DFT results

Formula & Symmetry & Case & Functional & Remark & Result & measured \\
\hline
WMo6C7 & P-6m2 & -1.6% biaxial strain in the (11-20) plane & MACE-MPA-0 (machine-learned potential) & - & volume 10.1 Å³ per atom & - \\
Zn$_7$S$_5$Se$_2$ & I-4m2 & - & PBEsol & - & lattice constant a 3.848 Å; lattice constant c 38.02 Å; density 4.577 g/cm³; mean distance to the nearest neighbour 2.343 Å & - \\
YLaO$_3$ & P3m1 & - & r2SCAN & - & volume 15.0 Å³ per atom & - \\
Cd$_2$SeTe & P2 & - & Stillinger-Weber (force field) & - & volume 29.1 Å³ per atom & - \\
Fe$_7$Co$_6$Ni & P2/m & +1% biaxial strain in the (001) plane & PET-OMat-S (machine-learned potential) & - & volume 11.6 Å³ per atom & - \\
SrFeCO$_2$ & P4/mmm & -3% uniaxial strain along [001] & PW91+U & - & density of states within about 0.2 eV of the Fermi level 0.232 states/eV per atom; spin polarisation near the Fermi level 17.92 %; largest spin moment on one atom 3.042 μB; energy relative to the unstrained cell 7.290 meV/atom; uniaxial stress, positive in tension -6.508 GPa & - \\
BaTiO3 & Amm2 & -1.6% biaxial strain in the (001) plane & PBE0 & doubtful: the step to a band edge, which was taken from another method's bands, may not hold here & theoretical band gap 4.25 eV & unstrained BaTiO3 (tetragonal, P4mm): band gap = 3.2 eV \\
ZnS & F-43m & at 12 GPa & PBEsol & - & volume 17.1 Å³ per atom & ZnS (F-43m) at ambient pressure: volume = 19.09 Å³/atom (diffraction) \\
orthorhombic NiGe & Pnma & +2% uniaxial strain along [010] & PBE & - & lattice constant a 5.357 Å; lattice constant b 3.551 Å; lattice constant c 5.805 Å; density 7.900 g/cm³; mean distance to the nearest neighbour 2.356 Å; shortest distance from Ni to its first shell of neighbours 2.356 Å & NiGe (Pnma): a = 5.4, b = 3.45, c = 5.85 Å (powder, X-ray diffraction, on the paper's own axes) \\
TaNbP$_2$ & R-3m & - & PET-OMAD-S (machine-learned potential) & - & volume 15.9 Å³ per atom & - \\
CuAl$_2$O$_4$ spinel & - & - & r2SCAN & - & volume 9.4 Å³ per atom & volume = 9.33 Å³/atom (diffraction) \\
Sn$_3$SiO$_8$ & Immm & +2.25% biaxial strain in the (001) plane & MACE-MPA-0 (machine-learned potential) & - & volume 11.8 Å³ per atom & - \\
ScTaBi2Cl2 & P2/m & - & rev-vdW-DF2 & - & theoretical band gap 0.00 eV & - \\
K$_3$ClI$_2$ & P-3m1 & -2.4% biaxial strain in the (11-20) plane & MACE-MPA-0 (machine-learned potential) & - & energy relative to the unstrained cell 3.427 meV/atom; mean in-plane stress, positive in tension -0.571 GPa & - \\
MnFe2Co9 & P4/mmm & - & PBEsol & - & density of states within about 0.4 eV of the Fermi level 1.341 states/eV per atom; spin polarisation near the Fermi level -30.01 %; largest spin moment on one atom 2.602 μB & - \\
TaNbV & Imma & - & PET-OMat-S (machine-learned potential) & - & bulk modulus 179 GPa & - \\
Sn$_2$O$_3$H$_2$ & R-3 & - & rev-vdW-DF2 & doubtful: the cells may differ in a second way, such as a distortion that only some of them made, so their differences needn't come from the stated change & mean electron effective mass 0.31 electron masses & - \\
Ga$_3$Al$_3$P$_5$As & P3m1 & +1% biaxial strain in the (0001) plane & revPBE & - & hole mass (harmonic mean over directions) 0.335 m_e & - \\
LaHg$_5$ & P6/mmm & - & LDA & - & density of states within about 0.2 eV of the Fermi level 0.473 states/eV per atom & - \\
Pd$_4$Au$_3$Ag$_2$Sn$_3$ & P-3m1 & +1.2% biaxial strain in the (11-20) plane & PBEsol & - & volume 17.3 Å³ per atom & - \\
CdS & P6$_3$mc & - & PBEsol & doubtful & static dielectric constant 9.7 & CdS (hexagonal, P63mc): static permittivity = 9.1 (298 K) \\
Cs$_2$AuMnCl$_6$ & P-3m1 & at 4 GPa & PBE & - & net magnetic moment 0.40 μB per atom & - \\
ScNbO4 & P-4m2 & - & mBJ & doubtful & mean electron effective mass 0.89 electron masses & - \\
tsumoite (BiTe) & - & - & PBE+D3(BJ) & - & lattice constant a 4.427 Å; lattice constant c 23.80 Å; density 8.301 g/cm³; mean distance to the nearest neighbour 3.103 Å; shortest distance from Bi to another atom 3.062 Å & a = 4.422, c = 24.05 Å (diffraction), density = 8.16 g/cm³ (tsumoite, hexagonal) \\
Pt$_3$Cd$_4$ & C2/m & - & PBE & - & shortest distance from Pt to its first shell of neighbours 2.720 Å; longest distance from Pt to its first shell of neighbours 2.866 Å & - \\
VS$_2$ & - & sheet, on the lattice of VSe2 & WC & - & work function 5.62 eV & - \\
TaWS$_4$ & P-3m1 & - & optB88-vdW & - & volume 18.9 Å³ per atom & - \\
Mg$_5$ZnO$_6$ & C2/m & - & GLLB-SC & - & hole mass (harmonic mean over directions) 1.781 m_e & - \\
GaSb & R-3m & - & r2SCAN & - & density of states within about 0.2 eV of the Fermi level 0.481 states/eV per atom; mean Fermi velocity 13.59 10⁵ m/s & - \\
AuCu$_3$Sb$_4$ & P2/m & - & PW91 & - & density of states within about 0.2 eV of the Fermi level 0.435 states/eV per atom & - \\
TiTaCu$_6$ & Pmm2 & - & PBEsol & - & theoretical band gap 0.00 eV & - \\
Au & - & - & rVV10 & - & density of states within about 0.2 eV of the Fermi level 0.301 states/eV per atom; mean Fermi velocity 13.06 10⁵ m/s; shear modulus (Hill average) 16.16 GPa; Young's modulus (Hill average) 46.58 GPa; elastic constant C11 143.5 GPa; elastic constant C12 125.0 GPa & shear modulus = 27 GPa, Young's modulus = 82.7 GPa (wrought), C11 = 191 GPa (cubic, 298 K), C12 = 157 GPa (fcc, single crystal, 298 K) \\